DFT results

wurtzite CdS (P6_3mc)
functional: PBE
calculated E_g^dir: 1.089 eV
measured: band gap = 2.42 eV (wurtzite, at Γ)

cubic PbTiSr2O6 (Fm-3m)
functional: WC
calculated E_g^dir: 1.695 eV

rhombohedral GaInSc2O6 (R3), +1.5% uniaxial strain along [1-100]
functional: HSE03
calculated E_g^dir: 4.651 eV

HgCl (I4/mmm), on the lattice of HgBr
functional: HSE06@PBE
calculated E_g^dir: 3.842 eV

orthorhombic Sn2Si3Ge5 (Imm2), +3% uniaxial strain along [010], other dimensions held
functional: LDA
remark: doubtful: the gap is so narrow that the bands may be crossed or inverted
calculated E_g^dir: 0.264 eV

GaAlO3 (Cm), +3% biaxial strain in the (100) plane, other dimensions held
functional: PBEsol
calculated E_g^dir: 2.833 eV
measured: GaAlO3 (alloy, R-3c): band gap = 6.45 eV (film, XPS energy-loss onset)

2H-WTe2 (P6_3/mmc)
functional: LDA (VWN)
calculated E_g^dir: 0.998 eV

rock salt CaS (Fm-3m), +2% uniaxial strain along [001], other dimensions held
functional: revPBE
calculated E_g^dir: 3.299 eV
measured: unstrained CaS (NaCl type, Fm-3m): smallest direct gap = 5.34 eV (single crystal, 2 K, direct gap at X point)

HfWO5 (C2), +1.2% biaxial strain in the (100) plane
functional: SCAN
calculated E_g^dir: 2.675 eV

pyrite-type SnO2
functional: HSE06
calculated E_g^dir: 2.065 eV
measured: SnO2 (rutile, P42/mnm): band gap = 3.7 eV

monoclinic GeSi3O8 (C2), -2.4% biaxial strain in the (100) plane, other dimensions held
functional: HSE06@PBE
calculated E_g^dir: 6.756 eV

trigonal Zn3MgO4 (P3m1)
functional: BLYP
calculated E_g^dir: 1.244 eV
measured: Zn3MgO4 (alloy, P63mc): band gap = 3.83 eV (film, optical absorption)

trigonal Mg2SrSb2 (P-3m1)
functional: PBE0@PBE
calculated E_g^dir: 2.752 eV

trigonal Zn2MgTe3 (P3m1)
functional: HSE06@PBE
calculated E_g^dir: 2.230 eV

Sr2NH (R-3m), on the lattice of Sr2NF
functional: HSE06@PBE
calculated E_g^dir: 2.899 eV

MgCdSTe (R3m), -1% biaxial strain in the (11-20) plane
functional: PBE0@PBE
calculated E_g^dir: 2.129 eV

3C-SiC (F-43m), -0.5% biaxial strain in the (001) plane
functional: PW91
calculated E_g^dir: 4.554 eV
measured: unstrained SiC (cubic, F-43m): smallest direct gap = 6.0 eV (300 K)

monoclinic Sn2Ge2SeTe3 (Cm), -3% uniaxial strain along [001], other dimensions held
functional: revPBE
calculated E_g^dir: 0.336 eV

cubic NaSbF6 (Fm-3m)
functional: rev-vdW-DF2
calculated E_g^dir: 4.190 eV

tetragonal ZrHf3O8 (I-42m), -3% uniaxial strain along [001]
functional: HSE06@PBE
calculated E_g^dir: 6.156 eV

trigonal Mg3CdO4 (P3m1), +1.8% shear strain between [0001] and [11-20]
functional: PBE
calculated E_g^dir: 1.209 eV

BiSc3SeTe5, sheet
functional: LDA
calculated E_g^dir: 0.670 eV

orthorhombic Bi2Se3 (Pnma), at 3 GPa
functional: HSE06
calculated E_g^dir: 1.279 eV
measured: Bi2Se3 (tetradymite type, R-3m) at ambient pressure: band gap = 0.28 eV

zinc blende ZnS (F-43m), -1.5% biaxial strain in the (110) plane
functional: WC
calculated E_g^dir: 2.055 eV
measured: unstrained ZnS (zincblende, F-43m): band gap = 3.8 eV (direct)